First-principles data

DFT-PBE predicts that CZTS (I-4, #82) has a V/N of 20.5 Å^3/atom. Experiment gives it a volume of 20.02 Å³/atom (293 K, diffraction).
HSE03 predicts that Pb<sub>3</sub>ZrTi<sub>2</sub>O<sub>9</sub> (Pmm2, #25) has a theoretical bandgap of 3.11 eV.
PET-OMAD-S (machine-learned potential) predicts that a free-standing 2D crystal of CuSnO<sub>2</sub> (uniaxial ΔL/L<sub>0</sub> = +1.6% along the in-plane direction orthogonal to a shortest lattice vector) has a strain-induced change in total energy of 1.494 meV atom⁻¹ and a 2D uniaxial stress σ (positive in tension) of 0.813 N/m.
DFT (LDA) predicts that ZrNbMo<sub>2</sub>Si<sub>4</sub> (Pmmm, #47) has a theoretical bandgap of 0.00 eV.
r2SCAN+rVV10 predicts that NbSeTe (P-6m2, #187) ([11-20]–[0001] shear strain: +2.25%) has a near-Fermi-level density of states (DOS, window half-width ≈ 0.2 eV) of 1.015 states/eV per atom.
DFT (LDA) gives HCdOBr (P63mc) a V/N of 15.4 Å^3/atom.
optB86b-vdW predicts that Ge<sub>3</sub>SSe<sub>2</sub> (P-3m1, #164) has a V/N of 21.4 Å^3/atom.
PBE0@PBE gives ordered Hf<sub>0.5</sub>Zr<sub>0.5</sub>O<sub>2</sub> (Pmmn, #59) a theoretical bandgap of 6.95 eV.
DFT-PBEsol gives IrSb3 (Im-3) (-2.4% uniaxial strain along [111]) a softest optical mode frequency at q = 0 (negative if unstable) of 79.90 cm⁻¹.
rev-vdW-DF2 gives sodium lanthanum titanate (I-42m, #121) (+2.4% isotropic strain within the (100) plane) a theoretical min. direct gap of 1.949 eV.
PBE+D3(BJ) predicts that NbReS<sub>2</sub>Se<sub>2</sub> (P3m1, #156) has a mass density of 7.358 g/cc, an average nearest-neighbor distance ⟨d<sub>NN</sub>⟩ of 2.465 Å, a unit-cell edge length a of 3.312 Å, a lattice constant c of 11.91 Å and a Nb-site bond length averaged over the 6 nearest neighbours of 2.516 Å.
DFT-r2SCAN gives a free-standing 2D crystal of ordered Cd<sub>0.5</sub>Hg<sub>0.5</sub>Br<sub>2</sub> (uniaxial ΔL/L<sub>0</sub> = +0.8% along the in-plane direction orthogonal to a shortest lattice vector) an E<sub>vac</sub> − E<sub>VBM</sub> of 7.47 eV.